Computed values

- Cu4 Ge1 Hg2 S8 Si1 (space group Pm): HISS computed energy band gap 2.06 eV
- As1 Ga1 Mo1 (space group P4/nmm): mBEEF computed energy band gap 0.00 eV
- Cu1 K1 Mg1 S2 (space group P2/c), under an applied pressure of 3 GPa: HSE06 computed energy band gap 3.30 eV
- ScGe2SbSe5 (space group P3m1): r2SCAN+rVV10 computed energy band gap 0.00 eV
- K6B2AsP3 (space group P1): HSE06 computed energy band gap 2.31 eV
- H8 Mg2 Pd1 Pt1 (space group C2/m): r2SCAN computed energy band gap 0.00 eV
- C1 Ca2 Cd1 Ir1 (space group P4/mmm), with the lattice vectors of Ca<sub>2</sub>IrAgC: HSEsol computed energy band gap 0.00 eV
- Nb3 Rh1 (space group Pm-3n), +2% biaxial strain parallel to (111): HSE06 computed energy band gap 0.00 eV; vs experiment: unstrained Nb3 Rh1 (Pm-3n): band gap 0 eV (a metal, no gap)
- Ba3 S7 Ti2 (space group I4/mmm), with the lattice vectors of Ba<sub>3</sub>Hf<sub>2</sub>S<sub>7</sub>: HSE06 computed energy band gap 0.67 eV
- Sr2IrGe (space group Amm2): HSE06 computed energy band gap 0.00 eV
- Mo5 Nb1 Ta2 (space group C2/m): PBEsol computed energy band gap 0.00 eV
- S4 Se2 Ti3 (space group Cm): HSE06 (remark: doubtful) computed energy band gap 0.24 eV
- LaCuAl (space group P-62m): MN12-L computed energy band gap 0.00 eV
- HfSnS4 (space group P-3m1), +1.5% biaxial strain in the (0001) plane, other dimensions held: HSE06+D3(BJ) computed energy band gap 1.93 eV
- MoAlB MAB phase: PBEsol computed energy band gap 0.00 eV; vs experiment: band gap 0 eV (a metal, no gap)
- Ga1 I4 In2 Na1 (space group P2/m), under uniaxial strain of +1.5% in the [001] direction: PBEsol computed energy band gap 0.99 eV
- Sn2Se (space group Cmcm), at 2 GPa: MS-PBEl computed energy band gap 0.00 eV
- N2 Sr1 Ta1 (space group R-3m), with the lattice vectors of CaTaN<sub>2</sub>: HISS computed energy band gap 0.00 eV
- Ba1 F10 La2 Sr1 (space group C2): r2SCAN computed energy band gap 7.44 eV
- Pt (space group Im-3m): GW (G0W0@PBEsol) computed energy band gap 0.00 eV; vs experiment: Pt (Fm-3m): band gap 0 eV (a metal, no gap)
- Ga1 Ni2 Si1 (space group P6<sub>3</sub>/mmc): HISS computed energy band gap 0.00 eV
- Cs2BeO2 (space group I4/mmm): PBEsol computed energy band gap 2.79 eV
- B20 NiSi (space group P2<sub>1</sub>3), under uniaxial strain of +1.2% in the [111] direction: LDA computed energy band gap 0.00 eV; vs experiment: unstrained NiSi (Pnma): band gap 0 eV (a metal, no gap)
- TaPd2 (space group Cmcm): PBEsol+DMFT computed energy band gap 0.00 eV
- Gd1 S1 Sn1 (space group P4/nmm): LDA computed energy band gap 0.00 eV
- Cd3 Pb1 S4 (space group Cm), +3% biaxial strain in (100), no Poisson relaxation: GLLB-SC computed energy band gap 1.94 eV
- Nb2 O5 (space group P2<sub>1</sub>/m): DD-r2SCANH computed energy band gap 4.82 eV; vs experiment: Nb2 O5 (phase not stated): band gap 3.4 eV (n-type)
- Cl2 F2 K1 Rb1 (space group Cmcm): DD-r2SCANH+SOC computed energy band gap 6.84 eV
- Al1 In1 O8 V2 (space group C2/m): evGW0@r2SCAN computed energy band gap 5.88 eV
- Hf1 N4 V3 (space group I4/mmm): HSE06 computed energy band gap 0.00 eV
- Cu1 S4 Sb1 (space group C2/c): GW (G0W0@r2SCAN) computed energy band gap 1.77 eV
- Al3 As2 Ga3 P4 (space group P3m1): HSEsol computed energy band gap 1.76 eV